Simulation summary

| Compound | Symmetry | System | Functional | Calculated direct gap E_g,dir [eV] | lab value |
|---|---|---|---|---|---|
| hafnium titanate | #31 | (100) surface plane, 7.8 Å film | vdW-DF-cx | 3.904 | - |
| PbSnI6 | R3 | sheet, 1 layer | HSE06@PBE | 1.638 | - |
| wurtzite InSb | P63mc | (11-20) surface, 9.4 Å film | PW91 | 1.099 | bulk InSb (F-43m): band gap 0.16 eV |
| alpha-SnSe | Pnma | sheet, 3 layers | HSE06 | 1.429 | bulk SnSe (orthorhombic (GeS-type, Pnma)): smallest direct gap 1.07 eV (single crystal, 20 K, photoreflectance) |